Hf₂SiN₄ (space group Fd3̄m) by MACE-MPA-0 (machine-learned potential) -> isotropic shear modulus μ (Hill approximation) 149.2 GPa, isotropic Young's modulus in the Voigt–Reuss–Hill (VRH) scheme 375.5 GPa, elastic constant C11 439.9 GPa, elastic constant C12 168.1 GPa, elastic constant C44 158.9 GPa, isotropic Poisson ratio (VRH) 0.258
Ag₃Mg (space group Cmmm) by PET-OMAD-S (machine-learned potential) -> isotropic shear modulus μ (Hill approximation) 22.27 GPa, isotropic Young's modulus in the Voigt–Reuss–Hill (VRH) scheme 61.67 GPa, isotropic Poisson ratio (VRH) 0.385, polycrystalline longitudinal sound velocity 3.746 km/s, polycrystalline shear wave velocity 1.623 km/s, elastic-constant Debye temperature TD 211.9 K
Na6CdBr8 (space group Fm-3m) by DFT-PBEsol -> isotropic shear modulus μ (Hill approximation) 10.25 GPa, isotropic Young's modulus in the Voigt–Reuss–Hill (VRH) scheme 25.83 GPa, elastic constant C11 36.61 GPa, elastic constant C12 8.62 GPa, elastic constant C44 8.30 GPa
PdCoGe (space group P6̄2m) by SevenNet-l3i5 (machine-learned potential) -> isotropic shear modulus μ (Hill approximation) 36.81 GPa, isotropic Young's modulus in the Voigt–Reuss–Hill (VRH) scheme 102.8 GPa, elastic constant C11 205.3 GPa, elastic constant C12 134.6 GPa, elastic constant C13 153.1 GPa, elastic constant C33 197.6 GPa
Zr₃Hf₂O₁₀ (space group C2/m) by SevenNet-0 (machine-learned potential) -> isotropic shear modulus μ (Hill approximation) 98.10 GPa, isotropic Young's modulus in the Voigt–Reuss–Hill (VRH) scheme 258.0 GPa, isotropic Poisson ratio (VRH) 0.315, polycrystalline longitudinal sound velocity 6.808 km/s, polycrystalline shear wave velocity 3.540 km/s, elastic-constant Debye temperature TD 527.4 K
bcc vanadium by PET-OMat-S (machine-learned potential) -> isotropic shear modulus μ (Hill approximation) 11.83 GPa, isotropic Young's modulus in the Voigt–Reuss–Hill (VRH) scheme 34.67 GPa, elastic constant C11 236.1 GPa, elastic constant C12 130.8 GPa, elastic constant C44 1.16 GPa, isotropic Poisson ratio (VRH) 0.465 [measured: shear modulus 46.8 GPa (bcc), Young's modulus 127.6 GPa (A2), C11 228 GPa (single crystal, 298 K, adiabatic), C12 119 GPa (cubic, single crystal, 293 K), C44 43.53 GPa (cubic, single crystal, 200 K), Poisson's ratio 0.36 (bcc)]
BaPbS2 (space group R-3m) by SevenNet-0 (machine-learned potential) -> isotropic shear modulus μ (Hill approximation) 21.49 GPa, isotropic Young's modulus in the Voigt–Reuss–Hill (VRH) scheme 55.96 GPa, elastic constant C11 75.07 GPa, elastic constant C12 32.90 GPa, elastic constant C13 36.14 GPa, elastic constant C33 64.52 GPa
ScAlO₃ (scandium aluminate) (space group R32) by SevenNet-l3i5 (machine-learned potential) -> isotropic shear modulus μ (Hill approximation) 95.69 GPa, isotropic Young's modulus in the Voigt–Reuss–Hill (VRH) scheme 246.9 GPa, elastic constant C11 351.9 GPa, elastic constant C12 154.0 GPa, elastic constant C13 117.2 GPa, elastic constant C33 295.7 GPa [measured: ScAlO3 (perovskite, Pnma): shear modulus 140 GPa (isotropic aggregate value)]
Ru₃SrBa₂O₉ (space group P4/mmm) by MACE-MPA-0 (machine-learned potential) -> isotropic shear modulus μ (Hill approximation) 59.53 GPa, isotropic Young's modulus in the Voigt–Reuss–Hill (VRH) scheme 159.2 GPa, elastic constant C11 223.5 GPa, elastic constant C12 133.1 GPa, elastic constant C13 130.6 GPa, elastic constant C33 226.8 GPa
cubic SrSnO3 (space group Pm-3m) by DFT-PBE -> isotropic shear modulus μ (Hill approximation) 87.42 GPa, isotropic Young's modulus in the Voigt–Reuss–Hill (VRH) scheme 217.5 GPa, elastic constant C11 277.0 GPa, elastic constant C12 73.72 GPa, elastic constant C44 79.03 GPa
In₂CN (space group R3̄m) by PET-OMat-S (machine-learned potential) -> isotropic shear modulus μ (Hill approximation) 73.66 GPa, isotropic Young's modulus in the Voigt–Reuss–Hill (VRH) scheme 187.2 GPa, elastic constant C11 242.4 GPa, elastic constant C12 94.77 GPa, elastic constant C13 77.41 GPa, elastic constant C33 242.6 GPa
Fe6Co (space group C2/m) by PET-OMat-S (machine-learned potential) -> isotropic shear modulus μ (Hill approximation) 84.09 GPa, isotropic Young's modulus in the Voigt–Reuss–Hill (VRH) scheme 210.9 GPa, isotropic Poisson ratio (VRH) 0.254, polycrystalline longitudinal sound velocity 5.598 km/s, polycrystalline shear wave velocity 3.214 km/s, elastic-constant Debye temperature TD 471.1 K
ScGa2AlO6 (space group R3) by MACE-MPA-0 (machine-learned potential) -> isotropic shear modulus μ (Hill approximation) 84.68 GPa, isotropic Young's modulus in the Voigt–Reuss–Hill (VRH) scheme 220.4 GPa, elastic constant C11 347.4 GPa, elastic constant C12 159.7 GPa, elastic constant C13 103.7 GPa, elastic constant C33 266.4 GPa
Zn₄MgS₃Se₂ (space group R3m) by PET-MAD-S 1.6+D3(BJ) (machine-learned potential) -> isotropic shear modulus μ (Hill approximation) 28.52 GPa, isotropic Young's modulus in the Voigt–Reuss–Hill (VRH) scheme 75.07 GPa, elastic constant C11 109.4 GPa, elastic constant C12 51.79 GPa, elastic constant C13 40.81 GPa, elastic constant C33 126.3 GPa
CoPtSi2 (space group P21) by PET-OMat-S (machine-learned potential) -> isotropic shear modulus μ (Hill approximation) 38.72 GPa, isotropic Young's modulus in the Voigt–Reuss–Hill (VRH) scheme 108.8 GPa
SiSn (space group Pm-3m) by GFN1-xTB (tight binding) -> isotropic shear modulus μ (Hill approximation) 25.63 GPa, isotropic Young's modulus in the Voigt–Reuss–Hill (VRH) scheme 72.94 GPa, energy relative to the R3̄m phase -79.32 meV atom⁻¹, isotropic Poisson ratio (VRH) 0.423, polycrystalline longitudinal sound velocity 5.207 km/s, polycrystalline shear wave velocity 1.901 km/s
Ge₅Si₉ (space group Cm) by Tersoff (force field) -> isotropic shear modulus μ (Hill approximation) 55.15 GPa, isotropic Young's modulus in the Voigt–Reuss–Hill (VRH) scheme 137.2 GPa, isotropic Poisson ratio (VRH) 0.244, empirical Vickers hardness estimate 8.327 GPa, polycrystalline longitudinal sound velocity 6.830 km/s, polycrystalline shear wave velocity 3.973 km/s
In₂Sc₃N₅ (space group I4/mmm) by SevenNet-0 (machine-learned potential) -> isotropic shear modulus μ (Hill approximation) 100.5 GPa, isotropic Young's modulus in the Voigt–Reuss–Hill (VRH) scheme 256.7 GPa, elastic constant C11 333.4 GPa, elastic constant C12 99.94 GPa, elastic constant C13 133.7 GPa, elastic constant C33 323.0 GPa
RuZrN₂ (space group P4/mmm) by MACE-MPA-0 (machine-learned potential) -> isotropic shear modulus μ (Hill approximation) 70.85 GPa, isotropic Young's modulus in the Voigt–Reuss–Hill (VRH) scheme 195.9 GPa, elastic constant C11 363.8 GPa, elastic constant C12 240.3 GPa, elastic constant C13 201.7 GPa, elastic constant C33 493.7 GPa
TiCrHfN₃ (space group P3m1) by MACE-MPA-0 (machine-learned potential) (remark: not the ground state) -> isotropic shear modulus μ (Hill approximation) 115.8 GPa, isotropic Young's modulus in the Voigt–Reuss–Hill (VRH) scheme 300.2 GPa, elastic constant C11 396.8 GPa, elastic constant C12 167.8 GPa, elastic constant C13 166.3 GPa, elastic constant C33 415.1 GPa
CuCo7 (space group Cmm2) by EAM (force field) -> isotropic shear modulus μ (Hill approximation) 65.85 GPa, isotropic Young's modulus in the Voigt–Reuss–Hill (VRH) scheme 176.2 GPa, isotropic Poisson ratio (VRH) 0.338, polycrystalline longitudinal sound velocity 5.520 km/s, polycrystalline shear wave velocity 2.732 km/s, elastic-constant Debye temperature TD 408.1 K
TlGa3AlN5 (space group R3m) by PET-MAD-S 1.6+D3(BJ) (machine-learned potential) -> isotropic shear modulus μ (Hill approximation) 89.18 GPa, isotropic Young's modulus in the Voigt–Reuss–Hill (VRH) scheme 228.8 GPa, elastic constant C11 316.9 GPa, elastic constant C12 107.2 GPa, elastic constant C13 86.44 GPa, elastic constant C33 389.6 GPa
TaNbSb2 (space group Imm2) by DFT-PBEsol (remark: doubtful) -> isotropic shear modulus μ (Hill approximation) 55.44 GPa, isotropic Young's modulus in the Voigt–Reuss–Hill (VRH) scheme 147.3 GPa, isotropic Poisson ratio (VRH) 0.328, polycrystalline longitudinal sound velocity 4.600 km/s, polycrystalline shear wave velocity 2.326 km/s, elastic-constant Debye temperature TD 281.6 K
NbSiP (space group P4/nmm) by PET-OMat-S (machine-learned potential) -> isotropic shear modulus μ (Hill approximation) 108.6 GPa, isotropic Young's modulus in the Voigt–Reuss–Hill (VRH) scheme 269.3 GPa, elastic constant C11 304.5 GPa, elastic constant C12 114.4 GPa, elastic constant C13 86.03 GPa, elastic constant C33 374.3 GPa
SnGeO₄ (space group P4̄2₁m) by rigid-ion Morse (force field) -> isotropic shear modulus μ (Hill approximation) 139.3 GPa, isotropic Young's modulus in the Voigt–Reuss–Hill (VRH) scheme 351.0 GPa, elastic constant C11 366.3 GPa, elastic constant C12 189.1 GPa, elastic constant C13 147.4 GPa, elastic constant C33 504.8 GPa
SnAg₂Li (space group Pm3̄m) by MACE-MPA-0 (machine-learned potential) -> isotropic shear modulus μ (Hill approximation) 15.42 GPa, isotropic Young's modulus in the Voigt–Reuss–Hill (VRH) scheme 42.32 GPa, ω_max(Γ) of the simulation cell 364.7 cm-1, energy per atom referenced to the Fm3̄m atomic arrangement 65.64 meV atom⁻¹, isotropic Poisson ratio (VRH) 0.372, polycrystalline longitudinal sound velocity 3.156 km/s
AlIn₂N₃ (space group I4̄m2), lattice fixed to that of Ga₂AlN₃ by MACE-MPA-0 (machine-learned potential) -> isotropic shear modulus μ (Hill approximation) 30.10 GPa, isotropic Young's modulus in the Voigt–Reuss–Hill (VRH) scheme 87.61 GPa, elastic constant C11 424.2 GPa, elastic constant C12 226.9 GPa, elastic constant C13 327.0 GPa, elastic constant C33 348.4 GPa
Ti₃ScO₄ (space group Cmmm) by MACE-MPA-0 (machine-learned potential) -> isotropic shear modulus μ (Hill approximation) 66.12 GPa, isotropic Young's modulus in the Voigt–Reuss–Hill (VRH) scheme 179.9 GPa
2H-tungsten ditelluride by rVV10 -> isotropic shear modulus μ (Hill approximation) 28.95 GPa, isotropic Young's modulus in the Voigt–Reuss–Hill (VRH) scheme 70.25 GPa, elastic constant C11 121.5 GPa, elastic constant C12 25.98 GPa, elastic constant C13 14.20 GPa [measured: WTe2 (Pmn21): Young's modulus 149.1 GPa (monolayer)]
TiGeSi₂O₈ (space group Immm) by MACE-MPA-0 (machine-learned potential) -> isotropic shear modulus μ (Hill approximation) 161.0 GPa, isotropic Young's modulus in the Voigt–Reuss–Hill (VRH) scheme 395.5 GPa, isotropic Poisson ratio (VRH) 0.228, polycrystalline longitudinal sound velocity 9.913 km/s, polycrystalline shear wave velocity 5.883 km/s, elastic-constant Debye temperature TD 930.4 K
cubic SrTiO3 (space group Pm-3m) by DFT-PBE -> isotropic shear modulus μ (Hill approximation) 109.1 GPa, isotropic Young's modulus in the Voigt–Reuss–Hill (VRH) scheme 269.7 GPa, elastic constant C11 314.2 GPa, elastic constant C12 98.78 GPa, elastic constant C44 110.0 GPa [measured: shear modulus 116.8 GPa, Young's modulus 285 GPa, C11 318.1 GPa (single crystal, 293 K, ultrasonic), C12 102 GPa (single crystal), C44 121.5 GPa (cubic, single crystal, 298 K, adiabatic)]
In4PN3 (space group P-43m) by MACE-MPA-0 (machine-learned potential) -> isotropic shear modulus μ (Hill approximation) 37.30 GPa, isotropic Young's modulus in the Voigt–Reuss–Hill (VRH) scheme 100.3 GPa, elastic constant C11 138.0 GPa, elastic constant C12 92.73 GPa, elastic constant C44 52.13 GPa, isotropic Poisson ratio (VRH) 0.345